Calculated properties

When the (010) face of YScInN3 (space group Imm2) (7.1 Å film) is calculated with HSE06, the ionization potential is 4.38 eV.

When the (110) face of zinc-blende cadmium telluride (13.8 Å film) is calculated with r2SCAN, the ionization potential is 5.50 eV. Experimentally, it has an ionisation energy of 5.8 eV ((110) face).

When a freestanding sheet of GeSb2Se2Te2 is calculated with PBEsol (remark: doubtful), the ionization potential is 5.10 eV.

When the (110) face of chalcopyrite zinc germanium phosphide (7.8 Å film) is calculated with HSE06@PBE, the ionization potential is 5.79 eV.